Simulation summary

[PET-OMAD-S (machine-learned potential)] GaB3N2As2 (P3m1): c44 = 105.5 GPa
[SevenNet-0 (machine-learned potential)] Pb3MgO4 (P4/mmm) (remark: doubtful: the cell is unstable against strain in DFT): c44 = 0.39 GPa, Voigt-Reuss-Hill Poisson ratio ν_VRH = 0.371
[PET-OMat-S (machine-learned potential)] Co3B (P-3m1): c44 = 88.84 GPa, Voigt-Reuss-Hill Poisson ratio ν_VRH = 0.355, isotropic aggregate VP = 5.866 km s⁻¹, polycrystalline shear wave velocity = 2.780 km s⁻¹, elastic Debye temperature θD = 438.2 K; vs measured: Co3B (Pnma): Debye temperature = 345 K (calorimetric, low-temperature specific heat); Co3B (amorphous): Poisson's ratio = 0.34 (293 K)
[SevenNet-l3i5 (machine-learned potential)] NaLiBi2O6 (R3): c44 = 9.26 GPa, Voigt-Reuss-Hill Poisson ratio ν_VRH = 0.326, isotropic aggregate VP = 3.541 km s⁻¹, polycrystalline shear wave velocity = 1.798 km s⁻¹, elastic Debye temperature θD = 248.4 K
[MACE-MPA-0 (machine-learned potential)] YSc2InN4 (I4/mmm): c44 = 125.8 GPa
[PET-OMat-S (machine-learned potential)] ZrV6N7 (R-3): c44 = 18.43 GPa, Voigt-Reuss-Hill Poisson ratio ν_VRH = 0.423, isotropic aggregate VP = 6.831 km s⁻¹, polycrystalline shear wave velocity = 2.489 km s⁻¹, elastic Debye temperature θD = 399.2 K
[PET-OMat-S+D3(BJ) (machine-learned potential)] InGa3S4 (P3m1): c44 = 10.80 GPa, Voigt-Reuss-Hill Poisson ratio ν_VRH = 0.240
[PET-MAD-S 1.6 (machine-learned potential)] CdZnSe2 (P-4m2): c44 = 29.00 GPa, Voigt-Reuss-Hill Poisson ratio ν_VRH = 0.326, isotropic aggregate VP = 3.890 km s⁻¹, polycrystalline shear wave velocity = 1.975 km s⁻¹, elastic Debye temperature θD = 223.6 K
[SevenNet-l3i5 (machine-learned potential)] Nb4BPS2 (P-3m1): c44 = 89.75 GPa
[PBE+D3] Cd2Zn2S3Te (P3m1) (remark: doubtful): c44 = 7.87 GPa, Voigt-Reuss-Hill Poisson ratio ν_VRH = 0.395, isotropic aggregate VP = 3.901 km s⁻¹, polycrystalline shear wave velocity = 1.627 km s⁻¹, elastic Debye temperature θD = 188.6 K
[rigid-ion Morse (force field)] Mg2GeSiO6 (R3): c44 = 63.83 GPa, Voigt-Reuss-Hill Poisson ratio ν_VRH = 0.302, isotropic aggregate VP = 8.564 km s⁻¹, polycrystalline shear wave velocity = 4.559 km s⁻¹, elastic Debye temperature θD = 714.0 K
[PET-OMat-S (machine-learned potential)] RuCo3Ni (R3m): c44 = 92.08 GPa, Voigt-Reuss-Hill Poisson ratio ν_VRH = 0.276, isotropic aggregate VP = 5.920 km s⁻¹, polycrystalline shear wave velocity = 3.292 km s⁻¹, elastic Debye temperature θD = 481.8 K
[PET-OMAD-S (machine-learned potential)] AlB2-type MgB2: c44 = 67.89 GPa, Voigt-Reuss-Hill Poisson ratio ν_VRH = 0.185, isotropic aggregate VP = 10.84 km s⁻¹, polycrystalline shear wave velocity = 6.740 km s⁻¹, elastic Debye temperature θD = 1045 K; vs measured: Poisson's ratio = 0.181 (ceramic, resonant ultrasound spectroscopy), Debye temperature = 750 K (AlB2 type, calorimetric, specific heat)
[PET-OMAD-S (machine-learned potential)] In2AuP3 (P3m1): c44 = 9.08 GPa
[PET-MAD-S 1.6+D3(BJ) (machine-learned potential)] In3PAs2 (P3m1): c44 = 22.16 GPa, Voigt-Reuss-Hill Poisson ratio ν_VRH = 0.316, Vickers hardness predicted by an empirical model = 3.853 GPa, isotropic aggregate VP = 4.203 km s⁻¹, polycrystalline shear wave velocity = 2.181 km s⁻¹, elastic Debye temperature θD = 241.9 K
[SevenNet-0 (machine-learned potential)] Zr2V (P-6m2): c44 = 16.97 GPa, Voigt-Reuss-Hill Poisson ratio ν_VRH = 0.405, isotropic aggregate VP = 4.432 km s⁻¹, polycrystalline shear wave velocity = 1.773 km s⁻¹, elastic Debye temperature θD = 219.5 K
[PW91] fcc Pt: c44 = 61.43 GPa, Voigt-Reuss-Hill Poisson ratio ν_VRH = 0.399, isotropic aggregate VP = 3.929 km s⁻¹, polycrystalline shear wave velocity = 1.610 km s⁻¹, elastic Debye temperature θD = 216.4 K; vs measured: C44 = 76.5 GPa (fcc), Poisson's ratio = 0.39 (fcc, 293 K), longitudinal speed of sound = 3900 m/s (298 K), transverse speed of sound = 1730 m/s, or 1.73 km/s (293 K), Debye temperature = 230 K (moderate-temperature value)
[SevenNet-l3i5+D3(BJ) (machine-learned potential)] In3GaTe2Se2 (P3m1): c44 = 5.41 GPa, Voigt-Reuss-Hill Poisson ratio ν_VRH = 0.343
[PET-OMat-S (machine-learned potential)] TaNbCN (P-6): c44 = 155.8 GPa
[PET-OMAD-S (machine-learned potential)] D023 Pd3In, initial space group I4/mmm, form 1: c44 = 81.57 GPa, Voigt-Reuss-Hill Poisson ratio ν_VRH = 0.356, isotropic aggregate VP = 4.458 km s⁻¹, polycrystalline shear wave velocity = 2.108 km s⁻¹, elastic Debye temperature θD = 282.5 K
[MACE-MPA-0 (machine-learned potential)] VNb2CN2 (I4mm): c44 = 80.75 GPa, Voigt-Reuss-Hill Poisson ratio ν_VRH = 0.322, isotropic aggregate VP = 7.572 km s⁻¹, polycrystalline shear wave velocity = 3.879 km s⁻¹, elastic Debye temperature θD = 590.0 K
[MACE-MPA-0+D3(BJ) (machine-learned potential)] AgCl (P63mc): c44 = 0.36 GPa
[PET-OMat-S (machine-learned potential)] Ga2AlSb3 (I-4m2): c44 = 37.73 GPa, Voigt-Reuss-Hill Poisson ratio ν_VRH = 0.239, Vickers hardness predicted by an empirical model = 4.504 GPa, isotropic aggregate VP = 4.218 km s⁻¹, polycrystalline shear wave velocity = 2.470 km s⁻¹, elastic Debye temperature θD = 262.1 K
[GGA-PBE] hexagonal-diamond Ge (P63/mmc): c44 = 33.53 GPa, Voigt-Reuss-Hill Poisson ratio ν_VRH = 0.169, Vickers hardness predicted by an empirical model = 6.207 GPa, isotropic aggregate VP = 4.587 km s⁻¹, polycrystalline shear wave velocity = 2.894 km s⁻¹, elastic Debye temperature θD = 326.1 K; vs measured: Ge (Fd-3m): Poisson's ratio = 0.273 (300 K), longitudinal speed of sound = 5400 m/s (low frequency); Ge (cubic, Fd-3m): transverse speed of sound = 3.2 km/s; Ge (diamond, Fd-3m): Knoop hardness = 780 kgf/mm² (300 K), Debye temperature = 360 K (mean value)
[MACE-MPA-0 (machine-learned potential)] IrCuAl2 (P4/mmm): c44 = 98.58 GPa, Voigt-Reuss-Hill Poisson ratio ν_VRH = 0.331, isotropic aggregate VP = 5.297 km s⁻¹, polycrystalline shear wave velocity = 2.660 km s⁻¹, elastic Debye temperature θD = 374.2 K
[SevenNet-l3i5 (machine-learned potential)] AlBN2 (R3m): c44 = 100.4 GPa, Voigt-Reuss-Hill Poisson ratio ν_VRH = 0.326, Vickers hardness predicted by an empirical model = 14.95 GPa, isotropic aggregate VP = 10.86 km s⁻¹, polycrystalline shear wave velocity = 5.511 km s⁻¹, elastic Debye temperature θD = 905.4 K
[MACE-MPA-0 (machine-learned potential)] ScAlO3 (R3c): c44 = 101.5 GPa, Voigt-Reuss-Hill Poisson ratio ν_VRH = 0.260, isotropic aggregate VP = 8.927 km s⁻¹, polycrystalline shear wave velocity = 5.086 km s⁻¹, elastic Debye temperature θD = 780.6 K; vs measured: ScAlO3 (Pnma): longitudinal speed of sound = 9.25 km/s (polycrystal, bulk density 4.15 g/cm3); ScAlO3 (perovskite, Pnma): transverse speed of sound = 5.72 km/s (isotropic aggregate value)
[r²SCAN] cinnabar CdTe (P3221), at the lattice parameters of HgTe (remark: doubtful): c44 = 18.80 GPa, Voigt-Reuss-Hill Poisson ratio ν_VRH = 0.302, isotropic aggregate VP = 3.179 km s⁻¹, polycrystalline shear wave velocity = 1.693 km s⁻¹, elastic Debye temperature θD = 176.2 K; vs measured: unstrained CdTe (F-43m): Debye temperature = 160 K (calorimetric, limit T to 0 K); unstrained CdTe (zincblende, F-43m): Poisson's ratio = 0.41, longitudinal speed of sound = 3.4 km/s (300 K), transverse speed of sound = 1.7 km/s (300 K)
[MACE-MPA-0 (machine-learned potential)] MnRuCo2Pt2Ni2 (P4/mmm): c44 = 123.1 GPa, Voigt-Reuss-Hill Poisson ratio ν_VRH = 0.292, isotropic aggregate VP = 5.271 km s⁻¹, polycrystalline shear wave velocity = 2.856 km s⁻¹, elastic Debye temperature θD = 402.9 K
[GGA-PBEsol] B2 VRu: c44 = 109.6 GPa, Voigt-Reuss-Hill Poisson ratio ν_VRH = 0.353, isotropic aggregate VP = 6.407 km s⁻¹, polycrystalline shear wave velocity = 3.050 km s⁻¹, elastic Debye temperature θD = 433.4 K
[GGA-PBEsol] In2GaPSb2 (I-4m2): c44 = 34.19 GPa, Voigt-Reuss-Hill Poisson ratio ν_VRH = 0.282, Vickers hardness predicted by an empirical model = 4.013 GPa, isotropic aggregate VP = 4.023 km s⁻¹, polycrystalline shear wave velocity = 2.216 km s⁻¹, elastic Debye temperature θD = 238.4 K
[PET-OMat-S (machine-learned potential)] Sr2AlFeO6 (P4/mmm): c44 = 84.77 GPa, Voigt-Reuss-Hill Poisson ratio ν_VRH = 0.234, isotropic aggregate VP = 6.760 km s⁻¹, polycrystalline shear wave velocity = 3.985 km s⁻¹, elastic Debye temperature θD = 581.7 K